Within BEEF-vdW, a Sb substitutional on Zr in Hf2ZrS4Se2 (P1, triclinic) (site fraction 1/4) is found to have a substitutional energy of 4.4 eV. Within DFT-PBEsol, the (110) surface of NiVO4 (C2/c) (4.5 Å film) is found to have a largest single-site spin moment (m_max) of 0.590 μB. The (001) face of Ti2Nb (I4/mmm, tetragonal) (t_film = 13.1 Å) was studied in HISS, where its vacuum work function equals 3.3 eV. Within DFT-PBEsol, a Ba substitutional on Cs (18-fold site) in Cs6Fe2O5 (Cm, monoclinic) (site fraction 1/12) (remark: doubtful) is found to have a total spin moment m_s of the cell of 0.401 μB and a largest single-site spin moment (m_max) of 2.919 μB. MgRh4Al3 (P4/mmm, tetragonal) was studied in DFT (r2SCAN), where its mean density of states in a window of roughly ±0.4 eV centred on E_F equals 0.172 states/eV per atom. In the lab, Zn3V2O8 (Cmce) shows a = 6.114, b = 11.53, c = 8.301 Å (powder X-ray diffraction, on the paper's own axes). Zn3V2O8 (Cmce) was studied in DFT-PBEsol, where its a-axis length equals 6.041 Å, its b lattice parameter equals 11.52 Å and its length of lattice vector c equals 8.237 Å. A neutral Se antisite on the Te site (site 3 of 5) in CdZn5SeTe5 (P3m1, trigonal) (36-atom supercell, referenced to the pure elements) was studied in r2SCAN+D3(BJ)-ATM, where its energy of formation equals -0.4 eV. Ta2Ti3NbW8Cr2 (Pm) was studied in HISS+SOC, where its mean density of states in a window of roughly ±0.4 eV centred on E_F equals 0.715 states/eV per atom. Sb substituting for Te (site 3 of 3) in a sheet of HfZr2Se3Te3 (1 in 9) was studied in r2SCAN+SOC, where its vacuum work function equals 5.3 eV. Al2BP2As (I-4m2, tetragonal) was studied in DFT-PBEsol, where its cell volume per atom equals 18 A^3/atom. A 2D slab of W2S3Te (C2/m, monoclinic) (1 ML) was studied in HSE06+D3(BJ), where its calculated minimum direct band gap equals 2.083 eV. The (11-20) face of W2TiSiC4 (P3m1, trigonal) (t_film = 8.0 Å) was studied in hybrid DFT (HSE06), where its calculated minimum direct band gap equals 0.370 eV.